Computed values

Within r2SCAN+rVV10, bare Pd(111) is found to have a WF of 5.32 eV.
In experiments on TiN (Fm-3m), the work function is 3.74 eV (approximate value). Within DFT-PBEsol, a (223)-oriented surface of cubic TiN [Fm3̄m, no. 225] (stepped surface vicinal to Ti-ended (111), unreconstructed, PBEsol ground-state edge termination at mid-range μ, 3-fold coordinated N as least-coordinated atom, 1.3 more N atoms per period than bulk and terraces) (remark: not checked against measurements) is found to have a WF of 4.35 eV.
Within DFT-r2SCAN, a (100)-oriented surface of cubic AlP [F4̄3m, no. 216] (relaxed 1×1 slab, thickness 19.2 Å, interlayer spacing at the cut 1.37 Å, one side Al-terminated and the other P-terminated) (remark: may depend on the slab's thickness) is found to have a WF (on the side cut with Al outermost) of 4.42 eV and a WF (on the side cut with P outermost) of 6.24 eV.
Within DFT-r2SCAN, a (001)-oriented surface of tetragonal Pt₂Si [I4/mmm, no. 139] (relaxed 1×1 slab, thickness 17.9 Å, interlayer spacing at the cut 1.49 Å, one side Si-terminated and the other Pt-terminated) is found to have a WF (on the side cut with Si outermost) of 4.92 eV and a WF (on the side cut with Pt outermost) of 5.54 eV.
(111) cleavage through a layer of substitutional Zr on Rh sites in cubic Rh [Fm3̄m, no. 225] (4.0 Zr atoms/nm² (1 per 4 primitive surface cells), charge-neutral supercell, cleaved between atomic layers 2.19 Å apart, Zr on the relaxed cleavage surface) was studied in DFT-r2SCAN (remark: r2SCAN probably overstates the clean faces' magnetism), where its WF (of the face with Zr) equals 4.62 eV.
In the lab, Co (hcp, P63/mmc) shows a work function of 5 eV. Within RPBE on rescaled PBEsol geometries, a (61̄5̄0)-oriented surface of hexagonal Co [P6₃/mmc, no. 194] (non-reconstructed, misoriented from (101̄0), terraces capped by a narrowly spaced plane pair, second most energetically favorable edge termination at the PBEsol level, its lowest-coordination site being Co with 5 nearest neighbors) (remark: not checked against measurements) is found to have a WF of 4.29 eV.
In experiments on W (Im-3m), the work function is 4.52 eV (thermionic emitter). A (833)-oriented surface of cubic W [Im3̄m, no. 229] (off-cut from (211), not reconstructed) was studied in LDA on rescaled PBEsol geometries (remark: not checked against measurements), where its WF equals 4.45 eV.
(100) cleavage through a layer of substitutional Hf on Mo sites in cubic Mo [Im3̄m, no. 229] (2.52 Hf atoms/nm² (1 per 4 primitive surface cells), charge-neutral supercell, cleaved between atomic layers 1.58 Å apart, Hf on the relaxed cleavage surface) was studied in DFT-r2SCAN (remark: r2SCAN probably overstates the clean faces' magnetism), where its WF (of the face with Hf) equals 3.83 eV.
Al(111) with Cu in a quarter of its top layer was studied in r2SCAN+rVV10 (remark: the added element's arrangement is assumed), where its WF equals 4.12 eV.
Cleavage through a sheet of Te on Cu sites in the (100) plane of Cu [Fm-3m] (3.92 Te per nm² or 1 per 4 primitive cells of the plane, neutral cell, cut between atomic planes 1.79 Å apart, with Te on the relaxed surface after cleaving) was studied in DFT-r2SCAN, where its WF (of the face with Te) equals 4.51 eV.
Experiment gives CrSi2 (C40, P6222) a work function of 3.9 eV. A (0001)-oriented surface of hexagonal CrSi₂ [P6₂22, no. 180] (C40 structure, 18.9 Å thick slab, relaxed (1×1) surface cell, cleaved at an interlayer spacing of 2.10 Å, mixed Cr–Si termination on both surfaces) was studied in DFT-r2SCAN, where its WF equals 4.26 eV.
In the lab, the (331) surface of Pt (Fm-3m) shows a work function of 5.12 eV ((331) face). A (331)-oriented surface of cubic Pt [Fm3̄m, no. 225] (off-cut from (111), not reconstructed) was studied in RPBE on rescaled PBEsol geometries (remark: not checked against measurements), where its WF equals 5.20 eV.